Computed values

r²SCAN+rVV10 run on K5Pd7Sc5Te19 (P3m1) finished: net spin moment = 0.0 μB per atom
DFT-HSE06 run on Cu2HgSnTeS3 (Cm) finished: net spin moment = 0.0 μB per atom
DFT-r2SCAN run on hexagonal Sc2TaN3(20-21) slab (#194) finished: specific surface energy = 2.3 J/m^2
r²SCAN+rVV10 run on monoclinic Ca2ScSbN4 (#13) finished: enthalpy of formation = -1.1 eV atom⁻¹
r²SCAN+rVV10 run on Ba2CuScO3Te (P4/nmm) finished: energy relative to competing phases = 20 meV/atom
DFT-r2SCAN run on CoCuAl2 (Fm-3m) finished: largest site-resolved magnetic moment = 0.94 Bohr magnetons, saturation magnetic polarisation Js = 0.00 T, absolute DOS spin polarization at EF = 0.00 %, magnetic energy difference ΔE = E_other − EFM (lowest-energy other order) = -44 meV per magnetic atom
r²SCAN+rVV10 run on hexagonal Zr3Te4 (#176) finished: ρ_calc = 6.19 g/cm3, energy relative to competing phases = 1 meV/atom, atomisation energy per atom = 5.07 eV atom⁻¹, DOS at the Fermi level = 0.29 per eV per atom
r²SCAN+rVV10, against HSE06's band edges run on Hg3IrBr9 (P-3), Hg vacancy finished: acceptor level above the VBM = 0.75 eV, ionisation energy of the defect's deepest level with respect to the closer band edge = 1.06 eV
DFT-r2SCAN run on cubic HoPd3S4 (#223) finished: enthalpy of formation = -1.0 eV atom⁻¹
DFT-r2SCAN run on orthorhombic U2CuAu3 (#69) finished: net spin moment = 0.0 μB per atom
DFT-r2SCAN run on monoclinic K2HfO2(O2) (#15) finished: enthalpy of formation = -2.4 eV atom⁻¹
r²SCANh run on tetragonal Rb2PtGeTe4 (#140) finished: calculated Eg = 1.8 eV
DFT-r2SCAN run on BaZr4Tc3Bi (P4/nmm) finished: modulus of rigidity (G) = 37 GPa, E-modulus = 92 GPa
RPBE run on tetragonal LiTb2Ni2(110) slab (#127) finished: N adsorption energy (RPBE) = -1.11 eV
DFT-HSE06 run on rhombohedral KAcS2 (#166) finished: calculated smallest direct gap = 3.95 eV, calculated band-gap energy (incl. SOC) = 3.72 eV
DFT-r2SCAN run on orthorhombic Ni4AuGa3(221) slab (#65), slab: large finished: Ead of H using r²SCAN = -0.45 eV, Ead of Cl using r²SCAN = -0.92 eV, E_ads(H) − E_ads(Cl) (r2SCAN) = 0.46 eV
DFT-r2SCAN run on NaCa3GdPd11O16 (Cm) finished: volume per atom = 12 Å³ per atom
r²SCAN+rVV10 run on monoclinic ZnBe4Se4S(001) slab (#4) finished: IP = 6.3 eV
the study of adsorption in HSE06 (starting from r²SCAN's structures) run on SrCu2O4 (I41/amd), (105) surface, slab: large finished: OH adsorption energy (HSE06) = 0.19 eV
DFT-HSE06 run on BiAsO3 (P21/c) finished: volume per atom = 16 Å³ per atom
DFT-HSE06 run on orthorhombic CuBS2 (#29) finished: calculated Eg = 3.1 eV [experimental value: CuBS2 (I-42d): band gap = 3.61 eV (powder, UV-Vis diffuse reflectance)]
DFT-r2SCAN run on orthorhombic Ca5Y4Ge10 (#65) finished: volume per atom = 23 Å³ per atom
r²SCAN+rVV10 run on orthorhombic Sr3IrO6 (#70) finished: enthalpy of formation = -2.3 eV atom⁻¹
DFT-r2SCAN run on orthorhombic CuPt2Ru2IrO12 (#65) finished: bulk modulus K = 247 GPa